{"compound": "RuOF2", "space_group": "C2/m", "method": "r2SCAN+rVV10", "calculated density [g/cm^3]": 5.51, "energy above the lowest-energy combination of other phases [meV atom⁻¹]": 54, "cohesive energy per atom [eV per atom]": 4.46, "total DOS at the Fermi energy [per eV per atom]": 0.18}
{"compound": "MoSi2-type PdZr2", "method": "r2SCAN", "total magnetic moment per atom [μB/atom]": 0.00}
{"compound": "LuNi4In", "space_group": "F-43m", "method": "PBE", "heat of formation [eV per atom]": -0.39}
{"compound": "ordered RbI0.6Br0.2Cl0.2", "space_group": "I4mm", "method": "r2SCAN+rVV10", "atomic volume [Å3/atom]": 44.6}
{"compound": "La3N2Br3", "space_group": "Cmcm", "method": "PBE", "heat of formation [eV per atom]": -1.83}
{"compound": "VCrAlLiO7", "space_group": "P1", "method": "r2SCAN+U", "heat of formation [eV per atom]": -2.41}
{"compound": "CrO5P", "space_group": "P4/n", "method": "r2SCAN+U+rVV10", "heat of formation [eV per atom]": -2.07}
{"compound": "LiCd4As3", "space_group": "Cm", "method": "r2SCAN", "atomic volume [Å3/atom]": 24.0}
{"compound": "CH4O3Se", "space_group": "P-1", "method": "r2SCAN+rVV10", "calculated density [g/cm^3]": 2.45, "energy above the lowest-energy combination of other phases [meV atom⁻¹]": 366, "cohesive energy per atom [eV per atom]": 3.72}
{"compound": "LiNd2WO6 (lithium neodymium tungsten oxide)", "space_group": "P2_1/c", "method": "PBE", "remark": "4f moments left out", "site magnetic moment (max.) [μ_B]": 0.37, "magnetization [T]": 0.09, "Fermi-level spin polarization magnitude [%]": 99, "ferromagnetic stabilization energy relative to the lowest competing magnetic order [meV per magnetic atom]": 5}
{"compound": "TlScF4 (thallium scandium fluoride)", "space_group": "Cmcm", "method": "r2SCAN0", "heat of formation [eV per atom]": -3.61}
{"compound": "MnP-type iridium monosilicide", "space_group": "Pnma", "method": "r2SCAN", "modulus of rigidity [GPa]": 95, "Young's modulus [GPa]": 250}
{"compound": "CsFeO2 (cesium iron oxide)", "space_group": "I-42d", "method": "r2SCAN", "total magnetic moment per atom [μB/atom]": 0.00}
{"compound": "AlBO3", "space_group": "C2/c", "method": "r2SCAN", "modulus of rigidity [GPa]": 152, "Young's modulus [GPa]": 375}
{"compound": "monoclinic CuF2", "space_group": "P21/c", "method": "PBEsol", "site magnetic moment (max.) [μ_B]": 0.63, "magnetization [T]": 0.00, "ferromagnetic stabilization energy relative to the lowest competing magnetic order [meV per magnetic atom]": -7, "expt.": "ordered moment 0.75 μB (monoclinic distorted rutile, for Cu, neutron powder diffraction)"}
{"compound": "Cs2CrTiCl6 (cesium chromium titanium chloride)", "space_group": "C2/m", "method": "r2SCAN", "calculated density [g/cm^3]": 3.38, "energy above the lowest-energy combination of other phases [meV atom⁻¹]": 25, "cohesive energy per atom [eV per atom]": 3.68}